Formula; Space group; Case; Theory; Remark; Result; lab value
Cd3ZnSTe3; R3m, no. 160; +3% biaxial strain in the (11-20) plane, other dimensions held; HSE06 hybrid DFT; -; calculated band gap 0.93 eV; -
CaHfCu4Al2; P-6m2, no. 187; -; SOGGA11; -; density of states within about 0.2 eV of the Fermi level 0.482 states/eV per atom; -
PbSb2O6; C2/m, no. 12; -; PBEsol+U; -; hole mass (harmonic mean over directions) 0.957 m_e; -
LuNi; Pm-3m, no. 221; on the lattice of ScNi; r2SCAN meta-GGA; -; "density of states within about 0.2 eV of the Fermi level 0.538 states/eV per atom; mean Fermi velocity 7.417 10⁵ m/s; largest spin moment on one atom 0.000 μB; Drude plasma energy (mean over directions) 6.989 eV; resistivity times mean free path, ρλ (mean over directions) 7.298 10⁻¹⁶ Ω m²"; -
ordered Mg0.5Zn0.5S; R3m, no. 160; -3% biaxial strain in the (0001) plane; HSE06 hybrid DFT; -; calculated smallest direct gap 3.740 eV; -
epsilon-Au3In; -; -1% uniaxial strain along [001]; r2SCAN meta-GGA; -; "lattice constant b 6.050 Å; density 15.95 g/cm³; mean distance to the nearest neighbour 2.913 Å; shortest distance from Au to its first shell of neighbours 2.911 Å; mean transverse strain 0.389 %"; Au3In (Pmmn): a = 4.746, b = 5.864, c = 5.168 Å (diffraction, on the paper's own axes)
MgCoSb; F-43m; -; r2SCAN meta-GGA; -; volume 18.0 Å³ per atom; -
ZrTiPd; P4/nmm, no. 129; -1.6% biaxial strain in the (001) plane; EAM (force field); "doubtful: it relaxed to a cell whose proportions differ from the given one's by over 8%; without LO-TO splitting"; top optical phonon 236 cm⁻¹; -
Ga4AlP2Bi3; R3m, no. 160; -; r²SCAN+rVV10; -; density of states within about 0.2 eV of the Fermi level 0.075 states/eV per atom; -
Y2Se3; P-3m1, no. 164; -; GGA-PBEsol; without LO-TO splitting; top optical phonon 206 cm⁻¹; -
Ti3NiPd2Ge3; Amm2; +4.5% uniaxial strain along [100]; r²SCAN+SOC; -; volume 15.2 Å³ per atom; -
ordered In0.75Al0.25P; Pmm2, no. 25; on the lattice of In3AlAs4; GW (G₀W₀@HSE06); -; calculated smallest direct gap 1.303 eV; In0.75Al0.25P (alloy, P63mc): band gap 2.05 eV (nanostructure, 300 K, cathodoluminescence)
Ti2Pt2GaSb; I-42d; -; r2SCAN meta-GGA; -; energy of formation -0.96 eV per atom; -
GaBiTe2; R-3m; -; r2SCAN meta-GGA; -; volume 31.0 Å³ per atom; -
MgCd3STe3; Amm2; -; HSE06 hybrid DFT; -; volume 32.3 Å³ per atom; -
AlB2-type ScB2; -; +0.8% biaxial strain in the (0001) plane; TM; -; volume 10.1 Å³ per atom; unstrained ScB2 (P6/mmm): volume 10.08 Å³/atom (diffraction)
La2YScO6; R3, no. 146; -; WC; -; "hole mass (harmonic mean over directions) 1.542 m_e; energy of mixing from LaScO3 and LaYO3 in the R-3 structure 6.067 meV/atom"; -
Cu6SnWSe4S4; Imm2; +2.4% biaxial strain in the (010) plane, other dimensions held; r2SCAN meta-GGA; without LO-TO splitting; top optical phonon 427 cm⁻¹; -
Ti3Nb3C4N2; P4mm, no. 99; -; PET-OMAD-S (machine-learned potential); -; "elastic constant C44 120.3 GPa; Poisson's ratio (Hill average) 0.258; longitudinal speed of sound in a polycrystal 8.421 km/s; transverse speed of sound in a polycrystal 4.810 km/s; elastic Debye temperature 730.6 K"; -
Ga3AlSbAs3; Pmm2, no. 25; -; GGA-PBEsol; -; volume 24.1 Å³ per atom; -
Rb2AgZrOF5; I4mm, no. 107; -; HSE06 hybrid DFT; -; calculated smallest direct gap 5.006 eV; -
ordered Sn0.5Ge2.5C; R3m, no. 160; -; optB88-vdW; -; volume 19.9 Å³ per atom; -
TaNbNi; Ima2, no. 46; -; r2SCAN meta-GGA; -; energy of formation -0.21 eV per atom; -
Na2SiTeO6; R3, no. 146; -; RPA@r²SCAN; -; energy of formation -2.03 eV per atom; -
RuFeO3; Amm2, no. 38; -; mBEEF; "not the ground state; doubtful"; volume 12.1 Å³ per atom; -
Mn2OSe; Fdd2, no. 43; -; r2SCAN meta-GGA; -; calculated smallest direct gap 1.750 eV; -
LiZrPdAl; F-43m, no. 216; -; r2SCAN meta-GGA; -; mean electron mass 1.06 electron masses; -
TaRuCu; I4mm, no. 107; -; r²SCAN-L; -; "density of states within about 0.2 eV of the Fermi level 0.528 states/eV per atom; mean Fermi velocity 1.873 10⁵ m/s"; -
Ta8Zr3Nb; C2/m, no. 12; -; r2SCAN meta-GGA; -; volume 19.3 Å³ per atom; -
KAlTe2; C2; on the lattice of KAlSe2; HSE06 hybrid DFT; -; calculated band gap 2.40 eV; -
Sr2LuBiO6; Fm-3m, no. 225; -; OFR2; -; volume 14.8 Å³ per atom; -
Ti2AlC; R-3m, no. 166; -1.5% biaxial strain in the (11-20) plane; PET-OMat-S (machine-learned potential); -; volume 13.7 Å³ per atom; -